DFT results

DSH run on monoclinic ordered Al₀.₅In₁.₅GeS (C2) finished: computed direct gap E_g,dir = 1.095 eV
hybrid DFT (HSE06) run on rhombohedral AlB₄N₃P₂ (R3m) finished: computed direct gap E_g,dir = 2.235 eV
DFT (r2SCAN) run on rhombohedral ordered Cd₀.₅Zn₀.₅Se (R3m), +2% biaxial (0001) strain at constant perpendicular cell length finished: computed direct gap E_g,dir = 1.128 eV [observed: unstrained Cd0.5Zn0.5Se (alloy, F-43m): band gap = 2.1 eV (experimental value quoted from Adachi's 2009 compilation)]
hybrid DFT (HSE06) run on rhombohedral LuNaPo₂ (R3̄m), +0.8% axial strain in the [112̄0] direction finished: computed direct gap E_g,dir = 2.036 eV
hybrid DFT (HSE06) run on orthorhombic ordered Ga₀.₅Al₀.₅P₀.₇₅Sb₀.₂₅ (Amm2), using the Ga₂Al₂As₃Sb cell parameters finished: computed direct gap E_g,dir = 0.702 eV
r2SCANh run on Ba4N2HI (R-3m), +2.25% uniaxial strain along [0001], other dimensions held finished: computed direct gap E_g,dir = 2.090 eV
hybrid DFT (HSE06) run on rutile-type ZrO2 (P42/mnm), +2% biaxial strain in the (001) plane finished: computed direct gap E_g,dir = 5.110 eV [observed: unstrained ZrO2 (monoclinic, P21/c): smallest direct gap = 5.3 eV (electron energy loss spectroscopy)]
hybrid DFT (HSE06) run on In2AlP2As (Cm), at 1.5 GPa finished: computed direct gap E_g,dir = 1.747 eV
hybrid DFT (HSE06) run on trigonal ordered Ge₀.₂₅Si₀.₇₅ (P3̄m1) finished: computed direct gap E_g,dir = 1.311 eV
HISS+SOC run on BaIrRhO6 (P312), +1% uniaxial strain along [0001] (remark: doubtful) finished: computed direct gap E_g,dir = 0.525 eV
PBE0 run on tetragonal ordered CdS₀.₂₅Se₀.₂₅Te₀.₅ (P4̄2m), [001], [100] shear strain component = +2.25% finished: computed direct gap E_g,dir = 1.831 eV
MN15 run on spinel germanium(IV) nitride finished: computed direct gap E_g,dir = 5.247 eV
ωB97X run on monoclinic Sn₃HgPb₂Se₆ (C2/m), uniaxially strained by -3% along [010], zero transverse strain finished: computed direct gap E_g,dir = 4.866 eV
DFT-LDA run on orthorhombic GaLu₃O₆ (Cmc2₁), at p = 12 GPa finished: computed direct gap E_g,dir = 3.407 eV
hybrid DFT (HSE06) run on AlBNAs (R3m), -3% biaxial strain in the (11-20) plane finished: computed direct gap E_g,dir = 1.591 eV
hybrid DFT (HSE06) run on Bi2TaNbO8 (P2) finished: computed direct gap E_g,dir = 3.523 eV
DFT-LDA run on monoclinic GeHfO₃ (P2₁/m) finished: computed direct gap E_g,dir = 2.620 eV
DFT-LDA run on cubic zinc(II) oxide (Pm3̄n) finished: computed direct gap E_g,dir = 0.987 eV [observed: ZnO (P63mc): band gap = 3.44 eV (0 K)]
hybrid DFT (HSE06) run on triclinic ordered AgIn₀.₅Al₀.₅OSe (P1) finished: computed direct gap E_g,dir = 1.397 eV
B3LYP run on monoclinic BaSiP₂O₈ (C2/m), uniaxially strained by -3% along [010], zero transverse strain finished: computed direct gap E_g,dir = 7.829 eV
OFR2 run on rhombohedral ordered In₀.₂Al₀.₈P₀.₂As₀.₈ (R3m), +1.5% axial strain in the [0001] direction finished: computed direct gap E_g,dir = 1.198 eV
PBEsol+U run on tetragonal ZnAgNO₄ (I4̄) finished: computed direct gap E_g,dir = 2.294 eV
GW (G₀W₀@PBEsol) run on orthorhombic CN₂OS₂ (P2₁2₁2₁), at p = 1 GPa finished: computed direct gap E_g,dir = 4.596 eV
TASK run on tetragonal Ag₂Sc₂Sr₃O₅Se₂ (I4/mmm) finished: computed direct gap E_g,dir = 2.384 eV [observed: band gap = 2.4 eV (polycrystal, 295 K, diffuse reflectance)]